{"compound": "ordered Hf0.25Zr0.25Ti0.5Se2", "space_group": "P422", "method": "DFT-PBEsol", "remark": "without LO-TO splitting", "highest phonon wavenumber at q = 0 (without LO–TO splitting) [1/cm]": 291}
{"compound": "ScCu2AlO4", "space_group": "P312", "method": "SevenNet-0 (machine-learned potential)", "remark": "without LO-TO splitting", "highest phonon wavenumber at q = 0 (without LO–TO splitting) [1/cm]": 717}
{"compound": "C1b MnCoSb", "method": "SevenNet-l3i5 (machine-learned potential)", "remark": "without LO-TO splitting", "highest phonon wavenumber at q = 0 (without LO–TO splitting) [1/cm]": 204}
{"compound": "GaSb", "system": "on the lattice of GaBi", "method": "DFT-PBE", "remark": "without LO-TO splitting", "highest phonon wavenumber at q = 0 (without LO–TO splitting) [1/cm]": 183, "experiment": "GaSb (F-43m): highest zone-centre phonon = 226 cm⁻¹ (by Raman scattering, on a bulk sample)"}
{"compound": "TlNaH2O2", "space_group": "Pm", "method": "MACE-MPA-0 (machine-learned potential)", "remark": "doubtful: it relaxed to a cell whose proportions differ from the given one's by over 8%; without LO-TO splitting", "highest phonon wavenumber at q = 0 (without LO–TO splitting) [1/cm]": 3766}
{"compound": "VOCl", "space_group": "Pmmn", "system": "+2.25% biaxial strain in the (001) plane", "method": "SevenNet-0+D3(BJ) (machine-learned potential)", "remark": "without LO-TO splitting", "highest phonon wavenumber at q = 0 (without LO–TO splitting) [1/cm]": 451}
{"compound": "Os2AgZn4Ga", "space_group": "R-3m", "method": "PET-MAD-S 1.6 (machine-learned potential)", "remark": "without LO-TO splitting", "highest phonon wavenumber at q = 0 (without LO–TO splitting) [1/cm]": 211}
{"compound": "L12 Pt3Fe", "space_group": "Pm-3m", "method": "DFT-PBEsol", "remark": "not the ground state; without LO-TO splitting", "highest phonon wavenumber at q = 0 (without LO–TO splitting) [1/cm]": 194}